DFT results

* ordered W0.75Mo0.25Se2 (Imm2, no. 44), biaxial ε∥ = -1.5%, (010) plane: PBE+D3(BJ) cell volume per atom 19.4 Å³/atom
* TlBPAs (R3m), -3% biaxial strain in the (11-20) plane: PBEsol cell volume per atom 19.1 Å³/atom
* PdCo3 (R-3m, no. 166), biaxial ε∥ = -1.5%, (0001) plane: PBE cell volume per atom 11.9 Å³/atom
* HfGeSi2O8 (Imm2, no. 44), at a pressure of 20 GPa: vdW-DF-cx cell volume per atom 8.8 Å³/atom
* dhcp Pd: SevenNet-0 (machine-learned potential) cell volume per atom 15.5 Å³/atom; vs lab value: Pd (Fm-3m): volume = 14.71 Å³/atom (diffraction)
* rutile IrO2: SevenNet-l3i5 (machine-learned potential) cell volume per atom 11.0 Å³/atom; vs lab value: volume = 10.68 Å³/atom (diffraction)
* pyrochlore Cd2Sb2O7: MACE-MPA-0 (machine-learned potential) cell volume per atom 12.9 Å³/atom
* ScAlO3 (R3c, no. 161): PBE cell volume per atom 10.1 Å³/atom; vs lab value: ScAlO3 (Pnma): volume = 9.30 Å³/atom (283 K, diffraction)
* Pb2TiNbO6 (P4/mmm, no. 123): PBE cell volume per atom 13.1 Å³/atom
* ordered SnSe0.5Te0.5 (Cm, no. 8), under uniaxial strain of +1.5% in the [001] direction: MACE-MPA-0 (machine-learned potential) cell volume per atom 30.6 Å³/atom
* GeSi2 (Imm2, no. 44): LDA cell volume per atom 20.2 Å³/atom
* L10 PdZn (P4/mmm, no. 123), under uniaxial strain of +1.6% in the [001] direction: PBEsol cell volume per atom 13.8 Å³/atom; vs lab value: unstrained PdZn (P4/mmm): volume = 14.06 Å³/atom (diffraction)
* Nb2TiWO8 (Cm, no. 8), under uniaxial strain of -1.5% in the [001] direction: r²SCAN cell volume per atom 12.6 Å³/atom
* ordered W0.5Mo0.5Te2 (P2_1/m, no. 11): PBE+D3(BJ) cell volume per atom 24.4 Å³/atom
* Ga7P2As5 (R3m, no. 160): PBE cell volume per atom 22.9 Å³/atom
* Cs2SiF6 (Fm-3m, no. 225): PBEsol cell volume per atom 19.2 Å³/atom; vs lab value: volume = 19.52 Å³/atom (diffraction)
* BCT-ZnO: PBEsol cell volume per atom 12.3 Å³/atom; vs lab value: ZnO (P63mc): volume = 11.90 Å³/atom (298 K, diffraction)
* Hg3Sb2 (Pn-3m, no. 224): r²SCAN cell volume per atom 31.8 Å³/atom
* Cs4PF (Pmn21), +4.5% biaxial strain in the (001) plane: MACE-MPA-0 (machine-learned potential) (remark: doubtful: it relaxed to a cell whose proportions differ from the given one's by over 8%) cell volume per atom 53.2 Å³/atom
* HfNbN2 (C2/m, no. 12): PET-MAD-S 1.6 (machine-learned potential) cell volume per atom 11.2 Å³/atom
* Pb4SnSe5 (I4/mmm, no. 139): PET-MAD-S 1.6 (machine-learned potential) cell volume per atom 29.2 Å³/atom
* fluorite-type SiO2: SevenNet-0 (machine-learned potential) cell volume per atom 8.0 Å³/atom; vs lab value: SiO2 (P3221): volume = 12.55 Å³/atom (diffraction)
* TiVSi2 (R-3m): PBEsol cell volume per atom 15.0 Å³/atom
* In4Al2As5Sb (Cm, no. 8): PET-OMAD-S (machine-learned potential) cell volume per atom 27.3 Å³/atom
* IrCo5 (Amm2, no. 38), at a pressure of 1.5 GPa: PBE cell volume per atom 11.5 Å³/atom
* ordered InP0.125As0.875 (R3, no. 146), under uniaxial strain of +0.75% in the [1-100] direction: PET-OMat-S+D3(BJ) (machine-learned potential) cell volume per atom 25.5 Å³/atom
* LiSbO2 (Pmma, no. 51), biaxial ε∥ = +2%, (001) plane: PBE cell volume per atom 14.5 Å³/atom
* ordered ZnS0.8Te0.2 (R3m, no. 160): vdW-DF-cx cell volume per atom 21.1 Å³/atom
* NiCu5Al2 (R-3m, no. 166): PBE cell volume per atom 12.2 Å³/atom
* Mg10GeBi (C2, no. 5), at a pressure of 1.5 GPa: MACE-MPA-0 (machine-learned potential) cell volume per atom 22.1 Å³/atom
* Pb2SnTiO6 (Pmm2, no. 25), biaxial ε∥ = -0.8%, (001) plane: PBE cell volume per atom 14.9 Å³/atom
* ordered PtNiGe0.25Si1.75 (Pm, no. 6), biaxial ε∥ = -2.4%, (001) plane: PBE cell volume per atom 13.6 Å³/atom